{"formula": "Cu3TaSe4", "sg": "P-43m", "case": "on the lattice of Cu3TaS4", "xc": "PBE", "electron effective mass [m_e]": 1.06}
{"formula": "MoS3SeW", "sg": "P3m1, No. 156", "case": "biaxial ε_∥ = -1%, (0001) plane", "xc": "rev-vdW-DF2", "electron effective mass [m_e]": 0.53}
{"formula": "cobalt indium antimonide (Co2InSb)", "sg": "P21, No. 4", "case": "uniaxial strain ∥ [001]: +1.5%", "xc": "PBEsol", "energy relative to the unstrained cell [meV/atom]": 1.319, "uniaxial stress, positive in tension [GPa]": 1.881}
{"formula": "barium lead titanium oxide (BaPbTi2O6)", "sg": "Amm2, No. 38", "case": "uniaxial strain ∥ [001]: -1.6%", "xc": "PBEsol", "volume [Å³/atom]": 12.5}
{"formula": "WMoS3Te", "sg": "P3m1", "xc": "GW (G0W0@PBE)", "computed band gap [eV]": 0.71}
{"formula": "Ga2SeTe", "sg": "P-6m2, No. 187", "case": "uniaxial strain ∥ [11-20]: -2.4%", "xc": "HSE06", "computed band gap [eV]": 0.95, "measured": "GaTe0.5Se0.5 (alloy, monoclinic, C2/m): band gap = 1.8 eV (nanostructure, photoluminescence)"}
{"formula": "hafnium vanadium oxide (HfVO4)", "sg": "P4/mmm, No. 123", "case": "at a pressure of 6 GPa", "xc": "CHGNet 0.3.0 (machine-learned potential)", "volume [Å³/atom]": 9.9}
{"formula": "Al2BrClSe2", "sg": "Pmm2, No. 25", "xc": "PET-MAD-S 1.6+D3(BJ) (machine-learned potential)", "volume [Å³/atom]": 22.5}
{"formula": "scandium indium nitride (Sc3InN4)", "sg": "C2/m, No. 12", "case": "uniaxial strain ∥ [001]: +1.5%, transverse dimensions constant", "xc": "PBE", "electron effective mass [m_e]": 0.41}
{"formula": "Al2AsP", "sg": "P-4m2, No. 115", "xc": "GW (G0W0@PBE)", "computed smallest direct gap [eV]": 2.119}
{"formula": "RbBi2", "sg": "Fd-3m", "xc": "r²SCAN+rVV10", "volume [Å³/atom]": 36.7}
{"formula": "CCr2Mo2N3", "sg": "P3m1, No. 156", "xc": "r2SCAN", "remark": "doubtful", "density of states within about 0.2 eV of the Fermi level [states/eV per atom]": 0.447}
{"formula": "Co2LiO2S2", "sg": "Cm, No. 8", "case": "biaxial ε_∥ = +1.6%, (001) plane", "xc": "PET-OMat-S (machine-learned potential)", "energy relative to the unstrained cell [meV/atom]": 3.024, "mean in-plane stress, positive in tension [GPa]": 2.380}
{"formula": "lithium magnesium fluoride (LiMgF3)", "sg": "Pm-3m, No. 221", "xc": "PBE", "lowest optical phonon at the zone centre (negative if imaginary) [cm⁻¹]": -233.2, "mean electronic relative permittivity": 2.414, "long-wavelength refractive index (mean over directions)": 1.554, "birefringence (extraordinary less ordinary index)": 0.000}
{"formula": "S3SeW2", "sg": "Cm, No. 8", "case": "biaxial ε_∥ = +1%, (100) plane", "xc": "LDA", "computed smallest direct gap [eV]": 1.528}
{"formula": "MoSTe", "sg": "R3m, No. 160", "case": "at a pressure of 2 GPa", "xc": "HSE06@PBE", "computed band gap [eV]": 0.60}
{"formula": "GeO4Si", "sg": "P21, No. 4", "xc": "PBEsol", "formation energy [eV/atom]": -2.17}
{"formula": "BBr2O3RbZn2", "sg": "R32, No. 155", "xc": "PBE", "volume [Å³/atom]": 24.4}
{"formula": "La-Ag-Zn compound La2AgZn", "sg": "P4/mmm, No. 123", "xc": "SCAN", "computed band gap [eV]": 0.00}
{"formula": "CuGeInSe4", "sg": "I-4, No. 82", "case": "biaxial ε_∥ = +1%, (001) plane", "xc": "PBEsol", "volume [Å³/atom]": 25.0}
{"formula": "niobium oxide (NbO2)", "sg": "I41/amd, No. 141", "case": "biaxial ε_∥ = -1.5%, (001) plane", "xc": "r2SCAN", "volume [Å³/atom]": 11.5, "measured": "unstrained NbO2 (I41/a): volume = 11.72 Å³/atom (diffraction)"}
{"formula": "scandium copper gallium oxide (ScCu2GaO4)", "sg": "P-3m1, No. 164", "case": "biaxial ε_∥ = -1.5%, (0001) plane", "xc": "PBEsol", "computed smallest direct gap [eV]": 1.646}
{"formula": "BiCd3P", "sg": "Cmme, No. 67", "case": "at a pressure of 0.5 GPa", "xc": "PBEsol", "volume [Å³/atom]": 25.5}
{"formula": "CNTaZr", "sg": "R3m, No. 160", "xc": "PBEsol", "density of states within about 0.2 eV of the Fermi level [states/eV per atom]": 0.297, "mean Fermi velocity [10⁵ m/s]": 7.583}
{"formula": "NaCl-type ClCs", "xc": "PBE", "remark": "without LO-TO splitting", "highest zone-center phonon [cm-1]": 86, "measured": "ClCs (Pm-3m): highest zone-centre phonon = 101 cm⁻¹ (film, far-infrared transmission)"}
{"formula": "titanium platinum sulfide (TiPtS4)", "sg": "P2/m, No. 10", "xc": "PBE+D3(BJ)", "density [g/cm³]": 5.654, "mean distance to the nearest neighbour [Å]": 2.406, "lattice constant a [Å]": 5.440, "lattice constant b [Å]": 3.480, "lattice constant c [Å]": 5.762, "β of the conventional cell [°]": 91.83}
{"formula": "Na-Pb compound NaPb", "sg": "P4/mmm, No. 123", "xc": "r2SCAN", "lowest optical phonon at the zone centre (negative if imaginary) [cm⁻¹]": 107.9}
{"formula": "Ni-Ag compound NiAg", "sg": "R-3m, No. 166", "xc": "revPBE", "remark": "doubtful: it includes the strain energy of another functional's geometry", "energy relative to the Cmmm structure [meV/atom]": -45.07}
{"formula": "scandium gallium tungsten oxide (Sc3Ga3WO12)", "sg": "R3, No. 146", "case": "constrained to the In3Ga3WO12 lattice", "xc": "HSE06", "computed smallest direct gap [eV]": 4.694}
{"formula": "CSiSnZr", "sg": "Pmm2, No. 25", "xc": "r2SCAN", "formation energy [eV/atom]": 0.31}
{"formula": "Ba2HfTiO6", "sg": "P4/mmm", "case": "at 8 GPa", "xc": "MACE-MPA-0 (machine-learned potential)", "volume [Å³/atom]": 13.4}
{"formula": "Cd2SSe", "case": "2D sheet, constrained to the Sn2SSe lattice", "xc": "PBEsol", "electron affinity [eV]": 4.99}